First-principles data

Compound, Symmetry, System, Theory, Remark, Volume [Å³ per atom], lab value
L10 AgAu, -, -1% [100] uniaxial strain, PBE, -, 18.0, -
K1 La1 Mg1 O6 W1, "F-43m, cubic", -, r²SCAN, -, 12.3, -
ordered Si0.5Ge0.5C7, "Imm2, orthorhombic", "(100) biaxial strain, ε = +1.5%", PBE, -, 7.3, -
Al1 Bi1 La2 O6, "P4/mmm, tetragonal", -, r²SCAN, -, 14.1, -
Al1 Br8 Mg2 Tl1, "Cmmm, orthorhombic", -, PET-MAD-S 1.6 (machine-learned potential), -, 29.6, -
C3 Ge1 Si3 Sn1, "P3m1, trigonal", +1% [1-100] uniaxial strain, MACE-MPA-0 (machine-learned potential), doubtful: it relaxed to a cell whose proportions differ from the given one's by over 8%, 14.3, -
GeSiAs2O, Cc, -1.2% biaxial strain in the (100) plane, PBEsol, -, 19.9, -
titanium orthosilicate, "R-3m, rhombohedral", -, PBE, -, 20.6, -
Li1 Pb1, "Amm2, orthorhombic", -, PBE+D3(BJ), -, 23.0, Li1 Pb1 (R-3m): volume = 22.21 Å³/atom (diffraction)
sodium tetraiodoindate, "P3m1, trigonal", -, PBE+D3(BJ), -, 34.6, NaInI4 (P21/c): volume = 42.34 Å³/atom (diffraction)
Al5 In2, "R-3m, rhombohedral", +1.2% [11-20] uniaxial strain, PBE, -, 19.9, -
Mo2 Nb1 P4 Ta1, "P3m1, trigonal", -, PBEsol, -, 15.0, -